Simulation summary

| compound | space group | theory | average volume per atom [Å³ per atom] | experiment |
|---|---|---|---|---|
| TiAsTe | No. 71 | r²SCAN+rVV10 | 20.0 | volume = 20.00 Å³/atom (153 K, diffraction) |
| RhSeI | No. 156 | r²SCAN+rVV10 | 24.4 | - |
| Gd2CuZn | Fm-3m | DFT-PBE | 22.7 | - |
| Ir7Co3Ce4B4 | No. 166 | DFT-r2SCAN | 14.4 | - |
| rhombohedral FeF3 | R-3c | DFT-r2SCAN | 12.8 | volume = 12.98 Å³/atom (diffraction) |
| BiRa2I | No. 141 | r²SCAN+rVV10 | 49.7 | - |
| LuThO2N | P3m1 | DFT-HSE06 | 14.5 | - |
| CoCsO2 | No. 122 | r²SCAN+U | 17.9 | - |
| NbMg2N3 | No. 15 | DFT-r2SCAN | 12.3 | - |
| W3Sr2K2O12 | No. 21 | DFT-r2SCAN | 19.6 | - |
| BeBiCl5 | No. 62 | r²SCAN+rVV10 | 27.8 | - |
| MnTlO3 | No. 12 | r²SCAN+U | 15.9 | - |
| Ar2K3F3 | No. 139 | r²SCAN+rVV10 | 24.6 | - |
| PdRb2Po2 | No. 71 | DFT-HSE06 | 38.3 | - |
| SnRhEr | No. 189 | DFT-PBE | 20.9 | volume = 20.32 Å³/atom (diffraction) |
| CuMn2Ge2O10H4 | No. 14 | PBE0 | 8.9 | - |
| MgB4 | No. 62 | DFT-PBE | 8.9 | volume = 9.04 Å³/atom (diffraction) |
| Cu4Y2P5 | No. 139 | DFT-r2SCAN | 16.0 | - |
| MnNaRb2Cl6 | No. 14 | r²SCAN+U | 26.8 | - |
| Tl4BaSnTe4 | R-3m | r²SCAN+rVV10 | 36.6 | - |
| LiKO | No. 129 | DFT-r2SCAN | 12.9 | - |
| tusionite (MnSnB2O6) | - | DFT-r2SCAN | 10.1 | volume = 10.15 Å³/atom (diffraction) |
| Nb3SrO6 | No. 193 | DFT-r2SCAN | 14.1 | - |
| ThMnAl | Imma | DFT-r2SCAN | 20.9 | - |
| Ba3Hf2GeO9 | P63/mmc | r²SCANh | 13.9 | - |
| dolomite-type MgSnB2O6 | - | DFT-r2SCAN | 9.6 | volume = 9.55 Å³/atom (diffraction) |
| Cr3VO8H | No. 6 | DFT-r2SCAN | 9.0 | - |
| Zr3Sc4S12 | No. 10 | DFT-r2SCAN | 22.6 | - |
| Mg3Sb2 | No. 206 | r²SCAN+rVV10 | 29.2 | Mg3Sb2 (P-3m1): volume = 26.18 Å³/atom (diffraction) |
| half-Heusler CuMnSb | - | DFT-r2SCAN | 18.8 | - |
| Pb4LiCs3 | No. 59 | DFT-r2SCAN | 46.7 | - |
| HgPbCs2Cl6 | No. 14 | r²SCAN+rVV10 | 32.0 | - |